Calculations on hexagonal magnesium oxide (P6₃mc, No. 186) (in the unit cell of ZnO) with LDA yield an effective mass of electrons of 0.31 m₀.

With LDA, we obtain for tetragonal TiNbO₄ (I4₁/a, No. 88) an electronic density of states near the Fermi level (within about 0.4 eV) of 0.655 states/eV per atom.

Calculations on 6H-ZnS (P63mc) with LDA yield an average volume per atom of 18 Å³ per atom. In experiments on ZnS (8-layer polytype, P63mc), the volume is 19.71 Å³/atom (diffraction).

With SevenNet-l3i5 (machine-learned potential), we obtain for Mg3Zn2S5 (I4/mmm) a lowest zone-centre optic mode frequency (negative when imaginary) of -72.39 cm-1.